First-principles data

At the GFN1-xTB (tight binding) level, ordered InP0.5As0.5 (No. 31) (+0.5% uniaxial strain along [100]) shows a cell volume per atom of 27.3 Å³/atom.
At the GFN1-xTB (tight binding) level, wurtzite aluminium arsenide (No. 186) (remark: without LO-TO splitting) shows a top zone-centre optical mode of 343 cm^-1. Experiment gives AlAs (zinc blende, F-43m) a highest zone-centre phonon of 363 cm⁻¹ (Raman).
According to SevenNet-0 (machine-learned potential), hexagonal tungsten mononitride (No. 187) has a Hill-averaged shear modulus GH of 95.74 GPa, an E_VRH of 265.6 GPa and an E − EWZ of 14.13 meV atom⁻¹. Experimentally, WN (phase not stated) has a Young's modulus of 390 GPa (single crystal).
At the PBEsol level, Ta2Si3C5 (No. 119) (-0.8% biaxial strain in the (001) plane) shows a relative change in the (001) interplanar spacing of 0.738 %.
According to PW91, PtRuGeSi (No. 6) (remark: doubtful: it includes the strain energy of another functional's geometry) has an E_form of -0.49 eV per atom.
According to PBE, cubic perovskite strontium ferrate(IV) (No. 221) has a near-Fermi-level density of states (DOS, window half-width ≈ 0.2 eV) of 0.214 states/eV per atom, a spin polarization ratio near the Fermi energy of -20.96 % and a maximum site-projected spin moment of 2.883 Bohr magnetons. Measurements on SrFeO3 (Pm-3m) find an ordered moment of 2.7 μB (cubic perovskite, for Fe, spiral order, near-stoichiometric oxygen).
According to PBE, Mg2CdZnSe4 (Pm) (+2% uniaxial strain along [100]) has a calculated smallest direct gap of 1.398 eV.
According to PBE, ordered Hf0.5Ti0.5N (No. 123) has a lowest zone-centre optic mode frequency (negative when imaginary) of 204.6 cm^-1.
At the LDA level, PbSiP2 (No. 156) (-0.8% biaxial strain in the (0001) plane) shows a calculated energy band gap of 0.00 eV.
At the PBE level, Hf2ZrNbO8 (No. 160) (remark: doubtful: it includes the strain energy of another functional's geometry) shows an E_form of -3.11 eV per atom.
According to HSE06, ordered Al0.5In0.5N (No. 129) has a calculated energy band gap of 2.53 eV. Experiment gives Al0.5In0.5N (alloy, wurtzite, P63mc) an optical gap of 2.56 eV (film, sputtered on sapphire, degenerate n-type 10^20-10^21 cm-3, Burstein-Moss shifted).
At the PBEsol level, Au5Cu3Sn8 (P2/m) (+2% uniaxial strain along [001]) shows a lattice parameter a of 7.408 Å, a unit cell dimension b of 4.195 Å, a c of 10.84 Å, a density of 10.47 g/cm³, an average distance from each atom to its closest neighbor of 2.708 Å and a shortest bond length from Au to its first coordination sphere of 2.610 Å.
At the PET-MAD-S 1.6 (machine-learned potential) level, AgCu2Sn (No. 6) shows a lowest zone-centre optic mode frequency (negative when imaginary) of 59.54 cm^-1.
At the PBEsol level, ScYAl2As4 (I4/mmm) shows a near-Fermi-level density of states (DOS, window half-width ≈ 0.2 eV) of 0.257 states/eV per atom.
According to PBEsol, SrAl2TiO6 (No. 123) (on the lattice of SrAl2ZrO6) (remark: doubtful) has a reciprocal of the direction-averaged inverse hole effective mass of 0.640 mₑ.
According to PET-MAD-S 1.6 (machine-learned potential), GaAl3P2N6 (No. 156) has a cell volume per atom of 10.8 Å³/atom.